According to DFT-PBEsol, C₅Hf₂Ta₂W in #44 has a volume per atom of 11.3 Å³ per atom. According to DFT-PBE, InGaS3 in R32 has a volume per atom of 20.8 Å³ per atom. According to PBE+D3, ordered Zn₀.₂₅Cd₀.₇₅Te in #215 has a volume per atom of 33.6 Å³ per atom. According to DFT (LDA), Pt₂S₂Se₆SnTi in #8 has a volume per atom of 20.8 Å³ per atom. According to revPBE, AlGaN₃Y in #8 has a volume per atom of 13.4 Å³ per atom. According to DFT-PBE, epsilon-FeSi in P213 has a volume per atom of 11.0 Å³ per atom. At the DFT-PBEsol level, MgSb2O6 in P42/mnm shows a volume per atom of 11.3 Å³ per atom. Measurements on MgSb2O6 (P42/mnm) find a volume of 10.97 Å³/atom (diffraction). At the DFT-PBEsol level, Ge₂PdPt in #11 shows a volume per atom of 16.0 Å³ per atom. At the SevenNet-l3i5 (machine-learned potential) level, CoNaOTe in #160 shows a volume per atom of 17.1 Å³ per atom. According to SevenNet-0 (machine-learned potential), Ba₄Cl₅F₃ in #6 has a volume per atom of 26.7 Å³ per atom. According to DFT-PBEsol, cubic BAs in F-43m has a volume per atom of 13.7 Å³ per atom. In experiments on BAs (F-43m), the volume is 13.63 Å³/atom (diffraction). At the DFT-PBE level, elemental cadmium (Cd) in #225 shows a volume per atom of 23.0 Å³ per atom. When Cd (P63/mmc) is measured, the volume is 21.59 Å³/atom (diffraction). At the MACE-MPA-0+D3(BJ) (machine-learned potential) level, WSSe in P-3m1 shows a volume per atom of 18.9 Å³ per atom. According to PET-MAD-S 1.6 (machine-learned potential), MoNaOS in #160 has a volume per atom of 13.5 Å³ per atom. According to DFT-PBEsol, ordered Cs₀.₅Rb₀.₅Cd₄As₃ in #10 has a volume per atom of 27.0 Å³ per atom. According to Stillinger-Weber (force field), CdHgTe2 in P-4m2 has a volume per atom of 33.8 Å³ per atom.